Simulation summary

Within HSE12s, the cobalt tungsten arsenide CoWAs2 [P6_3/mmc, no. 194] is found to have an elastic constant C33 of 276.6 GPa, an elastic constant C44 of 165.4 GPa, a Poisson's ratio (Hill average) of 0.255, a longitudinal speed of sound in a polycrystal of 5.469 km/s, a transverse speed of sound in a polycrystal of 3.135 km/s and an elastic Debye temperature of 424.1 K.

CsRbI2O6 [Pm, no. 6] (at the lattice parameters of CsKI2O6) was studied in r²SCAN, where its median energy of the optical transitions equals 8.272 eV.

Within rVV10, CdSbI [P2_1/m, no. 11] is found to have a formation energy of -0.43 eV/atom.

cassiterite (SnO2) ((100)-plane biaxial strain: +1.5%) was studied in AM05, where its mean electron effective mass equals 0.17 m_e. As measured, unstrained SnO2 (P42/mnm) has an electron mass of 0.3 m_e (density-of-states).

Ir2AgCu3Al2 intermetallic [R3m, no. 160] ((0001)-plane biaxial strain: +2%) was studied in r²SCAN, where its lattice constant a equals 4.330 Å, its lattice constant c equals 20.30 Å, its density equals 11.13 g/cm³, its mean distance to the nearest neighbour equals 2.498 Å, its shortest distance from Ag to its first shell of neighbours equals 2.544 Å and its longest distance from Ag to its first shell of neighbours equals 2.663 Å.

Within PET-OMAD-S (machine-learned potential), In5Sn3 intermetallic [P4/mmm, no. 123] (remark: doubtful: it relaxed to a cell whose proportions differ from the given one's by over 8%) is found to have a bulk modulus of 44 GPa.

Within rVV10, the cesium cobalt sulfide CsCoS2 [R3m, no. 160] is found to have a formation energy of -0.71 eV/atom.

Within GFN1-xTB (tight binding), karrooite (MgTi2O5) [Cmcm] (-0.8% biaxial strain in the (010) plane) is found to have a volume of 9.9 Å³/atom. In the lab, unstrained MgTi2O5 (Cmcm) shows a volume of 11.37 Å³/atom (diffraction).

Rb2NbSeCl5 [I4mm, no. 107] was studied in r²SCAN, where its volume equals 29.3 Å³/atom.

Within GGA-PBEsol, the lithium magnesium cobalt oxide Li9Mg2CoO3 [P-3m1, no. 164] is found to have a density of states within about 0.4 eV of the Fermi level of 0.526 states/eV per atom, a spin polarisation near the Fermi level of -56.40 % and a largest spin moment on one atom of 1.441 μB.

Within r²SCAN, V3Co2 intermetallic [P4/mmm, no. 123] (at the lattice parameters of V3Ru2) is found to have a net magnetic moment of 0.71 μB/atom.

Within HSE, tetragonal MoB (at p = 4 GPa) is found to have a volume of 10.0 Å³/atom. Experimentally, MoB (I41/amd) at ambient pressure has a volume of 10.23 Å³/atom (diffraction).

Within SOGGA, Hf4Ti2SiGe3 [Amm2, no. 38] (-1.2% [100] uniaxial strain) is found to have a calculated band gap of 0.00 eV.

Within r²SCAN, PdAu2Sn4 intermetallic [R-3m, no. 166] (at the lattice parameters of PdCu2Sn4) is found to have a mean distance to the nearest neighbour of 2.666 Å and a mean distance from the Au site to its 8 nearest neighbours of 2.757 Å.

CCl3F3Si [C2/m, no. 12] (at p = 3 GPa) was studied in BEEF-vdW, where its calculated smallest direct gap equals 6.210 eV.

Mn3Fe2Co2 intermetallic [Fmmm, no. 69] (at p = 1.5 GPa) was studied in r²SCAN, where its volume equals 12.6 Å³/atom.

Within r2SCAN0, Cs2PdSe2 [Immm] is found to have a calculated band gap of 2.74 eV.

Within r2SCAN+D4, SrP [Fm-3m] is found to have a density of states within about 0.2 eV of the Fermi level of 1.572 states/eV per atom and a mean Fermi velocity of 3.149 10⁵ m/s.

Within GGA-PBEsol, AgBiSiSe4 [C2, no. 5] (I-4 site ordering) is found to have a lattice constant a of 8.092 Å, a lattice constant b of 11.30 Å, a lattice constant c of 5.720 Å, a density of 5.930 g/cm³ and a mean distance to the nearest neighbour of 2.426 Å.

Within HSE, the copper molybdenum oxide CuMoO4 [Cmcm, no. 63] (+1.6% [100] uniaxial strain) is found to have a lattice constant a of 5.722 Å, a lattice constant b of 9.328 Å, a lattice constant c of 5.923 Å, a density of 4.696 g/cm³, a mean distance to the nearest neighbour of 1.798 Å and a shortest distance from O to its first shell of neighbours of 1.696 Å.

Within r²SCAN, BaAgBr6 [R-3m] is found to have a volume of 31.6 Å³/atom.

Within PET-OMat-S (machine-learned potential), the zirconium phosphide ZrP [P6_3/mmc, no. 194] is found to have a volume of 19.1 Å³/atom. In the lab, ZrP (Fm-3m) shows a volume of 18.30 Å³/atom (diffraction).

Within r2SCAN+D3(BJ), C4H6N2Te2Ge [Pmmn, no. 59] (at p = 1 GPa) is found to have a calculated smallest direct gap of 2.558 eV.

CaIr2Pb7 [I4/mmm] was studied in r2SCAN+rVV10+SOC, where its calculated band gap equals 0.00 eV.

WC-type NbN [P-6m2, no. 187] was studied in GGA-PBEsol, where its density of states within about 0.2 eV of the Fermi level equals 0.125 states/eV per atom.

Within r²SCAN, FeAsP [P2/m, no. 10] is found to have a mean electron effective mass of 1.26 m_e.

La2TaNbO8 [C2] (-1.6% biaxial strain in the (100) plane) was studied in r²SCAN, where its calculated band gap equals 4.21 eV.

Within r²SCAN, Mg2Zn3S2Se3 [Imm2] (+2% biaxial strain in the (010) plane) is found to have a mean electron effective mass of 0.19 m_e.

TaW4 intermetallic [I4/m, no. 87] was studied in r²SCAN, where its density of states within about 0.2 eV of the Fermi level equals 0.346 states/eV per atom, its shear modulus (Hill average) equals 137.2 GPa, its Young's modulus (Hill average) equals 356.3 GPa, its elastic constant C11 equals 480.8 GPa, its elastic constant C12 equals 209.1 GPa and its elastic constant C13 equals 192.0 GPa. Measurements on Ta0.2W0.8 (alloy, Im-3m) find a Young's modulus of 321 GPa (polycrystal, powder metallurgy, read from smoothed curve).

Within GGA-PBEsol, the chromium nickel sulfide Cr5NiS8 [P2/m, no. 10] is found to have a formation energy of -0.66 eV/atom.

Cd4SnSTe2Se2 [C2/m, no. 12] was studied in HSE (remark: doubtful: it includes the strain energy of another functional's geometry), where its formation energy equals -0.46 eV/atom.

Al6N2P3As [P3m1] was studied in r²SCAN, where its lattice constant a equals 3.636 Å, its lattice constant c equals 17.99 Å, its density equals 2.883 g/cm³, its mean distance to the nearest neighbour equals 2.133 Å, its shortest distance from P to its first shell of neighbours equals 2.282 Å and its longest distance from P to its first shell of neighbours equals 2.365 Å.